Calculated properties

WCr$_3$N$_4$ (P-6m2)
functional: DFT (PBE)
remark: doubtful
volumetric mass density: 9.364 g/cm3
mean nearest-neighbour (NN) spacing: 2.061 Å
a: 2.771 Å
cell length c: 10.55 Å
mean bond length between the Cr site and its 6 nearest neighbours: 2.060 Å

orthorhombic GdScO$_3$, uniaxial strain ∥ [100]: +1.5%
functional: PET-OMat-S (machine-learned potential)
total energy per atom referenced to zero strain: 1.995 meV atom⁻¹
uniaxial stress (tension positive): 3.161 GPa

IrCo$_2$Ni (P4/mmm)
functional: MACE-MPA-0 (machine-learned potential)
lowest zone-center optical phonon frequency (negative if imaginary): 111.3 cm⁻¹

AlB$_3$N$_4$ (Imm2), under 4.5 GPa pressure
functional: PBE+D3(BJ)
lowest zone-center optical phonon frequency (negative if imaginary): -219.9 cm⁻¹

Ta$_4$MoC$_5$ (R-3m)
functional: PET-MAD-S 1.6 (machine-learned potential)
enthalpy of formation: -0.57 eV atom⁻¹

TiCuAl$_2$ (P4/mmm), constrained to the CoCuAl$_2$ lattice
functional: SevenNet-0 (machine-learned potential)
remark: doubtful: it relaxed to a cell whose proportions differ from the given one's by over 8%
K$_0$: 229 GPa

B20 MnSi (P213), +1% uniaxial strain along [110]
functional: DFT (PBE)
volumetric mass density: 5.905 g/cm3
mean nearest-neighbour (NN) spacing: 2.291 Å
shortest Si–neighbor distance in the first coordination shell: 2.284 Å
longest Si–neighbour distance in the first coordination sphere: 2.827 Å
avg. transverse strain ε$_T$: -0.219 %
measured: unstrained MnSi (P213): density = 5.82 g/cm³

half-Heusler HfPtGe
functional: GW (G0W0@PBE)
calculated minimum vertical band gap: 1.743 eV

TiYO$_3$ (P3m1), under 20 GPa pressure
functional: DFT (PBE)
net spin moment: 0.20 μB/atom
measured: TiYO3 (orthorhombic GdFeO3-type perovskite, Pnma) at ambient pressure: saturation moment per atom = 0.168 μB (single crystal, 5 K, SQUID magnetometry)

ordered Ge$_{0.5}$Si$_{2.5}$N$_4$ (F-43m)
functional: MACE-MPA-0 (machine-learned potential)
enthalpy of formation: -0.88 eV atom⁻¹

B-Ta$_2$O$_5$ (C2/c), under biaxial strain of +2.4% in the (001) plane, other dimensions fixed
functional: r2SCAN meta-GGA
orientationally averaged effective hole mass (harmonic average): 4.295 mₑ
total energy per atom referenced to zero strain: 14.69 meV atom⁻¹
average in-plane normal stress (+ tensile, − compressive): 8.276 GPa

Nb2CN (Pmm2), +2% biaxial strain in the (100) plane, other dimensions held
functional: DFT (PBE)
DOS near E$_F$ (about ±0.2 eV): 0.590 states/eV per atom
average v$_F$: 3.437 10⁵ m/s
total energy per atom referenced to zero strain: 18.75 meV atom⁻¹
average in-plane normal stress (+ tensile, − compressive): 12.70 GPa